DFT results

formula, symmetry, case, functional, remark, result, observed
SSeZr, P3m1, keeping the SnSSe lattice, PBE+D3(BJ), -, arithmetic mean of the Voigt and Reuss shear moduli 23.62 GPa; E_Hill 56.46 GPa; C11 111.1 GPa; C12 19.51 GPa; C13 6.27 GPa, -
zinc-blende GaAs, F-43m, -3% uniaxial strain along [001], MACE-MPA-0 (machine-learned potential), -, volume per atom 23.4 Å³ per atom, unstrained GaAs (F-43m): volume = 22.59 Å³/atom (diffraction)
C3Ge2Si5, R3m, strained +2.25% in shear between [0001] and [1-100], DFT-PBEsol, -, mean distance to the closest neighbouring atom 1.991 Å; shortest Ge–neighbor distance in the first coordination shell 2.301 Å; maximum first-shell bond length around germanium 2.403 Å, -
half-Heusler FeSbTa, -, +3% uniaxial strain parallel to [110], DFT (LDA), -, m_e* 0.34 m_e, -
AuTeI, P21/c, -1.5% biaxial strain in the (010) plane, SevenNet-l3i5+D3(BJ) (machine-learned potential), doubtful: it relaxed to a cell whose proportions differ from the given one's by over 8%, volume per atom 30.0 Å³ per atom, unstrained AuTeI (P21/c): volume = 32.36 Å³/atom (diffraction)
ordered Mg0.75Zn0.25O, P-3m1, "50% unlike-species pairs, P-3m1 ordering", rigid-ion Morse (force field), -, volume per atom 11.2 Å³ per atom, -
tungsten triselenide (WSe3), P-421m, -, DFT-PBE, -, theoretical lowest direct bandgap 0.919 eV, -
NiAs-type TiAs, P63/mmc, -, DFT-PBEsol, -, volume per atom 17.1 Å³ per atom, -
ordered Si0.5Sn0.5, P63/mmc, -, revTPSS, doubtful: it includes the strain energy of another functional's geometry, relative total energy (P-3m1 phase taken as zero) 59.00 meV/atom, -
ordered InSe0.5S0.5, Pmn21, -, DFT-PBEsol, -, minimum optical phonon frequency ω_min at the Γ point (imaginary modes negative) 37.01 cm-1; average high-frequency dielectric constant 12.19; long-wavelength refractive index n_∞ averaged over polarisation directions 3.491, -
S5Se2Zn7, I-4m2, strained +1.12% in shear between [001] and [100], PET-OMAD-S+D3(BJ) (machine-learned potential), -, E_strained − E_unstrained 0.338 meV/atom; shear stress component 0.494 GPa, -
BaCl4Ge, P4/nmm, -, DFT (LDA), -, theoretical bandgap energy 2.79 eV, -
SnPbSeTe, Pm, -, DFT-PBEsol, -, density 7.282 g cm⁻³; mean distance to the closest neighbouring atom 2.951 Å; a-axis length 4.382 Å; unit cell dimension b 4.383 Å; cell parameter along the c axis 6.321 Å; β angle of the conventional unit cell 90.02 deg, -
double perovskite strontium magnesium tungstate, I4/m, -, DFT-r2SCAN, -, volume per atom 12.4 Å³ per atom, -
Cd2InAl3O8, Cm, +4.5% biaxial strain in the (001) plane, DFT-PBE, -, m_e* 0.25 m_e, -
In2O5Pb2, Ima2, -, DFT-r2SCAN, -, orientationally averaged effective hole mass (harmonic average) 1.266 m_e, -
alpha-germanium(II) telluride, -, -, rSCAN, -, orientationally averaged effective hole mass (harmonic average) 0.220 m_e, "hole mass = 0.3 m_e (2e+20 carriers per cm³, density-of-states)"
MgPbO2, P4mm, -, HSE06@PBE, -, theoretical bandgap energy 2.66 eV, -
beta-LiPb, Pm-3m, -, MACE-MPA-0 (machine-learned potential), -, formation energy -0.27 eV/atom, "formation enthalpy = -61.2 kJ/mol (β-brass type, 298 K)"
B4 zinc monoxide, -, "under biaxial strain of +1.5% in the (0001) plane, other dimensions fixed", HSE06@PBE, -, theoretical bandgap energy 2.52 eV, unstrained ZnO (P63mc): band gap = 3.2 eV (bulk)
Co6FeMn, P4/mmm, under biaxial strain of +1.6% in the (110) plane, DFT-PBEsol, doubtful, (110) out-of-plane strain -0.798 %, -
Na3SSe5Y3, Cm, -, DFT-r2SCAN, -, minimum optical phonon frequency ω_min at the Γ point (imaginary modes negative) 86.24 cm-1; average high-frequency dielectric constant 5.256; long-wavelength refractive index n_∞ averaged over polarisation directions 2.293, -
Al4N2PSb, P3m1, -, SevenNet-0 (machine-learned potential), -, compression modulus 76 GPa, -
ZrTeO4F2, Pmmm, -, PET-OMAD-S (machine-learned potential), without LO-TO splitting, highest Γ-point phonon frequency 708 cm-1, -
AlNa3P2, C2/c, -, DFT-r2SCAN, doubtful, orientationally averaged effective hole mass (harmonic average) 1.574 m_e, -
rutile TiO2, P42/mnm, +1% uniaxial strain along [001], DFT-PBE, -, minimum optical phonon frequency ω_min at the Γ point (imaginary modes negative) -117.2 cm-1; average high-frequency dielectric constant 8.007; long-wavelength refractive index n_∞ averaged over polarisation directions 2.830, "unstrained TiO2 (rutile, P42/mnm): electronic permittivity = 7.37 (weighted mean over directions), refractive index = 2.9 (larger of the two principal indices)"
Fe4Pd, I4/mmm, -, revPBE, -, average DOS within approximately ±0.2 eV of the Fermi level 0.863 states/eV per atom; electron spin polarization in an energy window around E_F -69.04 %; max. atomic spin moment m_s 2.904 Bohr magnetons, -
Hg3PbS4, R3m, -, DFT-PBE, -, orientationally averaged effective hole mass (harmonic average) 0.350 m_e, -
CoNi2Pd3, Amm2, under biaxial strain of +1% in the (001) plane, DFT-PBE, -, average DOS within approximately ±0.2 eV of the Fermi level 1.544 states/eV per atom; electron spin polarization in an energy window around E_F -80.55 %; max. atomic spin moment m_s 2.040 Bohr magnetons; E_strained − E_unstrained 2.199 meV/atom; mean biaxial stress (tension positive) 2.468 GPa, -
CuO2Zn, P-4m2, under biaxial strain of +3% in the (001) plane, DFT (LDA), -, (001) out-of-plane strain -5.446 %, -
rock-salt titanium(III) nitride, -, -, revTPSS, -, average DOS within approximately ±0.2 eV of the Fermi level 0.412 states/eV per atom; average band velocity magnitude at E_F 7.221 10⁵ m/s, -
ordered Al0.5In0.5N, Cm, under biaxial strain of +1.5% in the (001) plane, DFT-PBEsol, doubtful, average high-frequency dielectric constant 6.271; long-wavelength refractive index n_∞ averaged over polarisation directions 2.504, -